Calculated properties

Task: estimate the MACE-MPA-0 (machine-learned potential) result for ZrHf2Ge3N8 [P1].
Answer: cell volume per atom 12.7 Å³/atom

Q: What does PET-OMat-S (machine-learned potential) give for Zr5HfN6 [P-6m2] (+1.5% shear strain between [0001] and [1-100])?
A: The elastic strain energy is 0.944 meV atom⁻¹ and the shear stress τ is 1.655 GPa.

Task: estimate the DFT (PBE) result for Ba2ZrSnO6 [Fm-3m] (-1.5% uniaxial strain along [111]).
Answer: unit cell dimension a 8.386 Å, density 6.541 g/cm3, mean NN distance 2.263 Å, minimum distance from Ba to its nearest neighbors 2.943 Å, longest Ba bond length in the first coordination shell 2.983 Å and mean lateral strain ε_lat 0.380 %

Q: What does SevenNet-l3i5 (machine-learned potential) give for KInSe2 [P-4m2]?
A: The lowest zone-centre optic mode frequency (negative when imaginary) is 44.45 1/cm.

Task: estimate the DFT (PBEsol) result for LiZn2Al2 [P4/nmm].
Answer: unit cell dimension a 3.786 Å, unit cell dimension c 12.09 Å, density 3.672 g/cm3 and mean NN distance 2.590 Å

Task: estimate the DFT (PBE) result for CsCl-type AgF (+1% biaxial strain in the (001) plane).
Answer: elastic strain energy 0.640 meV atom⁻¹ and average of the two in-plane principal stresses (tension taken as positive) 0.959 GPa

Q: What does PBE+D3 give for wurtzite InSb (+0.8% uniaxial strain along [1-100])?
A: The lowest zone-centre optic mode frequency (negative when imaginary) is 22.58 1/cm.

Task: estimate the rev-vdW-DF2 result for W2NCl8 [P-1] (+2% biaxial strain in the (001) plane) (remark: doubtful).
Answer: DOS within ~0.4 eV of EF 0.426 states/eV per atom

Task: estimate the DFT (PBE) result for ordered Ge0.2Si0.8C [R3m].
Answer: lowest zone-centre optic mode frequency (negative when imaginary) 133.3 1/cm and mean clamped-ion dielectric constant 7.292

Q: What does DFT (PBE) give for K3Sb [P6_3/mmc]?
A: The calculated electronic band gap is 0.38 eV.
As measured, it has a band gap of 1.1 eV (hexagonal, Na3As type, n-type).

Q: What does MACE-MPA-0 (machine-learned potential) give for CrSi2 [Fm-3m]?
A: The lowest zone-centre optic mode frequency (negative when imaginary) is 282.0 1/cm.

Q: What does DFT (LDA) give for AgRbCsAsCl6 [F-43m]?
A: The effective mass of electrons is 0.32 m₀.

Q: What does DFT (PBEsol) give for Ti2CaBaO6 [P4/mmm] (+1% uniaxial strain along [001])?
A: The effective mass of electrons is 0.55 m₀.

Task: estimate the SevenNet-l3i5 (machine-learned potential) result for BaTiO3 [Amm2] (+1.5% biaxial strain in the (001) plane).
Answer: cell volume per atom 13.9 Å³/atom
As measured, unstrained BaTiO3 (Amm2) has a volume of 12.85 Å³/atom (diffraction).

Task: estimate the DFT (PBE) result for 2H-SiC [P6_3mc].
Answer: mean clamped-ion dielectric constant 7.019, n∞ (orientational average) 2.649 and signed birefringence (nε − nω) 0.069
In the lab, it shows an electronic permittivity of 6.51 (2H, in the basal plane) and a refractive index of 2.6686 (2H, at 500 nm). In the lab, SiC (α (4H or 6H)) shows a size of the birefringence of 0.043 (single crystal, at 589 nm).

Task: estimate the MACE-MPA-0 (machine-learned potential) result for Ti3Si3N8 [P-6].
Answer: cell volume per atom 12.1 Å³/atom

Q: What does GFN1-xTB (tight binding) give for ordered Si0.5Ge0.25Sn0.25 [P3m1] (+1.6% biaxial strain in the (11-20) plane)?
A: The cell volume per atom is 25.2 Å³/atom.

Q: What does DFT (r2SCAN) give for a freestanding sheet of W3S4Se2 (remark: doubtful)?
A: The conduction band minimum below the vacuum level is 4.07 eV.

Task: estimate the DFT (PBE) result for ordered Ge0.25Si0.75O2 [C2] (-0.5% biaxial strain in the (001) plane).
Answer: unit cell dimension a 7.170 Å, b-axis lattice constant 7.167 Å, unit cell dimension c 7.104 Å, density 2.592 g/cm3, mean NN distance 1.639 Å and minimum distance from Ge to its nearest neighbors 1.753 Å

Q: What does DFT (r2SCAN) give for In2Ag9Au [Cmmm] (+1.6% uniaxial strain along [100], other dimensions held)?
A: The DOS within ~0.4 eV of EF is 0.283 states/eV per atom and the applied uniaxial stress (σ > 0 for tension) is 2.361 GPa.

Task: estimate the MACE-MPA-0 (machine-learned potential) result for RhSrBaO4 [I4mm].
Answer: lowest zone-centre optic mode frequency (negative when imaginary) 61.40 1/cm

Q: What does DFT (r2SCAN) give for Ca4GeN4 [P2_1/c] (+1.5% biaxial strain in the (010) plane)?
A: The longest N bond length in the first coordination shell is 1.953 Å and the out-of-plane strain normal to (010) is -0.742 %.

Task: estimate the DFT (PBE) result for LiSbO3 [R-3] (-3% biaxial strain in the (11-20) plane) (remark: doubtful).
Answer: reciprocal of the direction-averaged inverse hole effective mass 3.523 m₀

Q: What does DFT (PBE) give for lime (CaO)?
A: The cell volume per atom is 14.2 Å³/atom.
Experiment gives it a volume of 13.92 Å³/atom (300 K, diffraction).

Q: What does DFT (PBE) give for BiSb [P6_3/mmc]?
A: The Voigt–Reuss–Hill shear modulus is 16.46 GPa, the Young's modulus (Voigt–Reuss–Hill average) is 44.33 GPa and the relative total energy (R3m phase taken as zero) is 96.48 meV atom⁻¹.

Task: estimate the revPBE result for wurtzite AlAs [P6_3mc].
Answer: bulk modulus B0 64 GPa
Experiment gives AlAs (zincblende, F-43m) a bulk modulus of 77 GPa.

Q: What does DFT (LDA) give for ZnSn3O4 [P4mm] (at 1 GPa)?
A: The cell volume per atom is 15.9 Å³/atom.

Q: What does PET-MAD-S 1.6 (machine-learned potential) give for InPdLi2 [F-43m] (+2.25% uniaxial strain along [111])?
A: The elastic strain energy is 1.863 meV atom⁻¹ and the applied uniaxial stress (σ > 0 for tension) is 1.664 GPa.

Q: What does revPBE give for Al4InScN6 [Cm] (remark: doubtful)?
A: The reciprocal of the direction-averaged inverse hole effective mass is 1.681 m₀.

Q: What does DFT (LDA) give for Cd4SnS4Se [I-4m2]?
A: The reciprocal of the direction-averaged inverse hole effective mass is 1.768 m₀.

Q: What does mBJ give for HfWO5 [C2] (remark: doubtful)?
A: The reciprocal of the direction-averaged inverse hole effective mass is 3.810 m₀.

Task: estimate the DFT (PBEsol) result for PdCoSi2 [P2_1] (+3% biaxial strain in the (100) plane).
Answer: longest Si bond length in the first coordination shell 3.096 Å and out-of-plane strain normal to (100) -3.210 %